Simulation summary

Compound & Space group & System & Theory & Remark & Result & measured \\
\hline
potassium tungsten sulfide (K$_3$WS$_4$) & I$\bar{4}$3m & - & r²SCAN & - & volume per atom 28.5 A^3/atom & - \\
Zn$_2$HgAsI$_3$ & Pm & +2.4% biaxial strain in the (010) plane & GGA-PBEsol & - & lowest optical-branch frequency at the BZ center (negative for an imaginary mode) 23.67 cm^-1 & - \\
Co-Pt compound CoPt$_2$ & Immm & on the lattice of RhPt2 & r²SCAN+rVV10 & - & N(E) within ~0.2 eV of E$_F$ 0.711 states/eV per atom; ⟨v$_F$⟩ 4.552 10⁵ m/s; electron spin polarization in an energy window around E$_F$ -32.76 %; largest local spin magnetic moment μ$_{spin}$ 2.254 μ_B & - \\
SiGeO$_4$ & I$\bar{4}$ & 1 + 1 superlattice & r²SCAN & - & calculated bandgap 5.51 eV & - \\
BaRhO6I & P312 & - & MACE-MPA-0+D3(BJ) (machine-learned potential) & without LO-TO splitting & maximum zone-center phonon frequency (no LO-TO splitting) 593 cm^-1 & - \\
cadmium zinc oxide (CdZnO$_2$) & C222 & - & GGA-PBEsol & without LO-TO splitting & maximum zone-center phonon frequency (no LO-TO splitting) 514 cm^-1 & - \\
InGa3P3As & Amm2 & -1% uniaxial strain along [001] & r²SCAN & - & strain-induced change in total energy 0.599 meV per atom; uniaxial stress σ (positive in tension) -0.856 GPa & - \\
calcium silver antimonide (CaAg$_4$Sb$_2$) & R$\bar{3}$m & - & MACE-MPA-0 (machine-learned potential) & - & bulk modulus B 49 GPa & - \\
InTaO4 & Cmmm & +4.5% biaxial strain in the (001) plane & AM05 & - & volume per atom 13.3 A^3/atom & unstrained InTaO4 (P2/c): volume = 11.98 Å³/atom (diffraction) \\
YLuV2Se8 & I-4 & -0.75% biaxial strain in the (001) plane & TM & - & strain-induced change in total energy 0.726 meV per atom; mean in-plane stress (negative in compression) -0.647 GPa & - \\
Zr-Ru-Au-Zn compound ZrRuAuZn & Pmmm & - & rev-vdW-DF2 & - & N(E) within ~0.2 eV of E$_F$ 0.558 states/eV per atom; ⟨v$_F$⟩ 4.230 10⁵ m/s & - \\
PtSbTe & Pmn2$_1$ & - & r²SCAN & - & formation energy from the elements -0.42 eV per atom & - \\
MgTiRhGa & F-43m & - & GGA-PBEsol & - & ε(0) 39.7 & - \\
V-Ru-Cu compound V$_2$Ru$_3$Cu & P4/mmm & - & OFR2 & - & volume per atom 13.0 A^3/atom & - \\
LaPdZnPb₂ & I-4m2 & - & optB88-vdW & - & volume per atom 25.9 A^3/atom & - \\
chalcopyrite MgSiP$_2$ & - & at 0.5 GPa & PET-OMAD-S (machine-learned potential) & - & volume per atom 20.6 A^3/atom & MgSiP2 (I-42d) at ambient pressure: volume = 20.65 Å³/atom (diffraction) \\